Calculated properties

GGA-PBEsol gives B11 TiAg in P4/nmm (at 3 GPa) a V/N of 16.2 Å³ per atom. In experiments on TiAg (P4/mmm) at ambient pressure, the volume is 17.17 Å³/atom (diffraction).
LAK predicts that W4NS in I-4m2 (remark: doubtful: it includes the strain energy of another functional's geometry) has a formation energy from the elements of 0.53 eV/atom.
DFT-LDA predicts that Sc3BSn in Pm-3m has a Hill shear modulus of 76.61 GPa, a Hill Young's modulus E_H of 180.5 GPa, an elastic stiffness c11 of 218.4 GPa, an elastic stiffness c12 of 30.85 GPa, an elastic stiffness c44 of 66.92 GPa and a Voigt-Reuss-Hill Poisson ratio ν_VRH of 0.178.
vdW-DF gives Ge2Mn2O5 in P-3m1 a V/N of 12.7 Å³ per atom.